First-principles data

Compound & Symmetry & Case & Functional & Result & experimental value \\
\hline
chalcopyrite silver indium sulfide & I$\bar{4}$2d & (001) in-plane biaxial strain of +2.25% & HSE & average volume per atom 25 Å3/atom & unstrained AgInS2 (I-42d): volume = 24.16 Å³/atom (diffraction) \\
tetragonal Ca$_2$ScSbO$_6$ & P4/mmm & - & PET-OMat-S (machine-learned potential) & lowest optical phonon frequency at Γ (imaginary shown as negative) -107.0 cm^-1 & - \\